Computed values

With HSE06, we obtain for Mn3Sn [Pm-3n] (on the lattice of V3Sn) a bulk modulus B of 158 GPa. In experiments on unstrained Mn3Sn (hexagonal kagome, antiferromagnetic, P63/mmc), the bulk modulus is 64.5 GPa (single crystal, 300 K, resonant ultrasound spectroscopy).
With WC, we obtain for hexagonal MnCoSi [P-62m] an average DOS within approximately ±0.2 eV of the Fermi level of 0.757 states/eV per atom, a spin polarization near E_F of -12.24 % and a largest single-site spin moment (m_max) of 2.609 μB. Measurements on MnCoSi (TiNiSi type, Pnma) find an ordered moment of 2.6 μB (for Mn).
With r²SCAN, we obtain for CsCuF3 [P4/mbm] a largest single-site spin moment (m_max) of 0.772 μB.
With PBE0@PBE, we obtain for rhombohedral CdCO3 [R-3c] (cell parameters taken from ZnCO3) a theoretical VBM–CBM gap of 6.39 eV.
Calculations on SrPtBr6 [R-3] with PBEsol yield a G_Hill of 8.88 GPa, an E_VRH of 23.86 GPa, a stiffness matrix element C11 of 37.62 GPa, a stiffness matrix element C12 of 16.97 GPa and a stiffness matrix element C13 of 19.36 GPa.
With r²SCAN, we obtain for orthorhombic Cs2PdTe2 [Immm] a directionally averaged hole effective mass (harmonic mean) of 0.809 m_0.
With r²SCAN, we obtain for monoclinic PbZn4Se2Te3 [C2/m] (P = 1.5 GPa) a theoretical VBM–CBM gap of 0.00 eV.
Calculations on Na2Mn3Cl8 [R-3m] (spins parallel) with PBEsol yield a unit-cell edge length a of 7.346 Å, a lattice parameter c of 19.48 Å, a calculated density of 2.706 g/cm3 and an avg. NN distance r_NN of 2.551 Å. When Na2Mn3Cl8 (R-3m) is measured, a = 7.456, c = 19.591 Å (diffraction).